DFT results

Calculations on Sr-hardystonite (Sr₂ZnSi₂O₇) with r²SCAN yield a refractive indices for light polarised (across c) of 1.687 and a refractive indices for light polarised (along c) of 1.677.
With r²SCAN+U, we obtain for NiMnTi₂O₆ (R3) (remark: without LO-TO splitting) a highest zone-center phonon frequency of 695 cm⁻¹.
With r²SCAN+rVV10, we obtain for Ba₂HfSe₂S₂ (I4/mmm) a mean phonon frequency (Ba) of 77 cm-1, a mean phonon frequency (Hf) of 118 cm-1, a mean phonon frequency (Se) of 113 cm-1 and a mean phonon frequency (S) of 231 cm-1.
Calculations on TlSe-type In₀.₅Ga₀.₅Se (I4/mcm) with r²SCAN+rVV10 yield a nearest neighbours (Ga–Se) of 2.43 Å and a nearest neighbours (In–In) of 3.15 Å.
In the lab, Ba3SiO5 (I4/mcm) shows a volume of 16.62 Å³/atom (diffraction). Calculations on Ba3SiO5 (I4/mcm) with r²SCAN yield a mean linear thermal expansion at 300 K of 18.3 ppm/K, a mean Gruneisen parameter at 300 K of 2.23, a thermal pressure at 300 K of 4.4 MPa/K, a zero point swelling of 0.68 % of volume, a volume at 300 K of 17.01 Å³/atom and a density at 300 K of 5.64 g/cm³.
With r²SCAN, we obtain for ZnBeS₂ (Pna2₁) a hole Frohlich coupling of 1.06, a hole polaron binding of 56 meV, a hole polaron mass of 1.3 m_e and a mean longitudinal polar phonon of 53 meV.
With PBEsol+U, we obtain for MnRhSnO6 (P42nm) an electronic permittivity of 11.4, an ionic permittivity of 9.27, a refractive index of 3.37, a birefringence of 0.227, a reflectance below the gap of 0.294 and an electronic polarisability of 17.7 Å³ per formula unit.
With HSE06, we obtain for AgInSnTe4 (I-4) an electronic permittivity of 9.59, a refractive index of 3.10, a birefringence of 0.036, a reflectance below the gap of 0.262 and an electronic polarisability of 42.2 Å³ per formula unit.
With r²SCAN+U, we obtain for α-Ni₂P₂O₇ (for T = 300 K) a lattice thermal conductivity within one 100 nm grain (a) of 4.1 W/(m K), a lattice thermal conductivity within one 100 nm grain (b) of 3.3 W/(m K) and a lattice thermal conductivity within one 100 nm grain (c) of 3.7 W/(m K).
Calculations on Sr₃Mg₂Cu₂P₄ (P3̄m1) with r²SCAN yield an electronic permittivity of 8.81, an ionic permittivity of 6.35, a refractive index of 2.97, a birefringence of 0.315, a reflectance below the gap of 0.246 and an electronic polarisability of 41.3 Å³ per formula unit.
Calculations on aluminogermanate sodalite Li₄Al₃Ge₃O₁₂I with r²SCAN (remark: signs depend on the cell's orientation) yield an ions' part of the Pockels coefficient (r41) of -0.28 pm/V.
With r²SCAN, we obtain for Ca3Zr2SnN6 (C2/m) a rms displacement along one axis at 0 K (Ca) of 0.044 Å, a rms displacement along one axis at 0 K (Zr) of 0.035 Å, a rms displacement along one axis at 0 K (Sn) of 0.032 Å and a rms displacement along one axis at 0 K (N) of 0.054 Å.
Calculations on FeS (Cmme) with r²SCAN+rVV10 (remark: may be too low, without LO-TO splitting) yield a highest phonon frequency of 355 cm-1.
With HSE06 + spin-orbit coupling, we obtain for conduction electrons in CaB₅O₇F₃ (Cmc2₁) a Seebeck coefficient at 900 K (doping 1e+18 per cm³) of -575 μV/K, a Seebeck coefficient at 900 K (doping 1e+19 per cm³) of -378 μV/K and a Seebeck coefficient at 900 K (doping 1e+20 per cm³) of -190 μV/K.
Calculations on LiGeTaO₅ (C2/c) with r²SCAN (remark: has imaginary modes) yield an electronic permittivity of 3.69, a refractive index of 1.92, a birefringence of 0.115, a reflectance below the gap of 0.100, an electronic polarisability of 11.3 Å³ per formula unit and a highest polar longitudinal frequency of 917 cm-1.
Calculations on Si5O(PO4)6 (R-3) (at 600 K) with r²SCAN yield a frequency below which heat is carried in 100 nm grains (50%) of 87 cm-1 and a frequency below which heat is carried in 100 nm grains (90%) of 397 cm-1.
With r²SCAN, we obtain for AgBi(SeO₄)₂ (I4̄) a powder d of 5.15 pm/V, a largest d with pump and harmonic polarised alike of 7.03 pm/V and a Miller ratio of 0.110 pm/V.
With r²SCAN, we obtain for Sr₂YGaS₅ (Cmc2₁) a static dielectric constant of 12.5.
Calculations on electrons in C11H9CuIN3O (P-1) with r²SCAN + spin-orbit coupling (remark: The undoped crystal's own electrons and holes change the coefficient by 10 μV/K or more up to 10¹⁸ per cm³ at 900 K, and the second set's often at heavier doping and lower temperature too. Those values hang on the gap, and on giving electrons and holes the same relaxation time. r2SCAN usually makes a gap too narrow. HSE06 gives these bands a gap of 2.62 eV) yield a Seebeck coefficient at 600 K (doping 1e+18 per cm³) of -702 μV/K, a Seebeck coefficient at 600 K (doping 1e+19 per cm³) of -504 μV/K, a Seebeck coefficient at 600 K (doping 1e+20 per cm³) of -305 μV/K and a Seebeck coefficient at 600 K (doping 1e+21 per cm³) of -105 μV/K.
Calculations on TbAgTe2 (P-421m) with r²SCAN and r²SCAN+rVV10 (remark: signs depend on the cell's orientation) yield a Pockels coefficient (r41) of 1.15 pm/V and a Pockels coefficient (r63) of 0.33 pm/V.
With r²SCAN, we obtain for HfZrGe₂O₈ (I4̄m2) (for T = 300 K) a lattice thermal conductivity of 11 W/(m K), an isotopically pure lattice thermal conductivity of 12 W/(m K), a lattice thermal conductivity in 100 nm grains of 7.3 W/(m K), a lattice thermal diffusivity of 4.4 mm²/s, an isochoric heat capacity of 2.58 MJ/(m³ K) and a heat capacity weighted anharmonic linewidth percent of frequency of 1.4.
With r²SCAN, we obtain for WC-type MoC (for T = 600 K) a median free path (heat carriers) of 140 nm, a median speed (heat carriers) of 4.8 km/s and a median lifetime (heat carriers) of 28 ps.
With r²SCAN, we obtain for LuPtIn (P6̄2m) a plasma energy of 4.2 eV, a root mean square Fermi speed of 0.45 ×10⁶ m/s, a states of both spins at Fermi level of 0.67 per eV per atom, an electron phonon coupling lambda of 0.51, a transport electron phonon coupling of 0.53 and a phonon energy below which half of the transport coupling lies of 10 meV.
Calculations on V₂Si₄O₁₁ (P1̄) with r²SCAN+U and HSE06 yield a static dielectric constant of 7.5.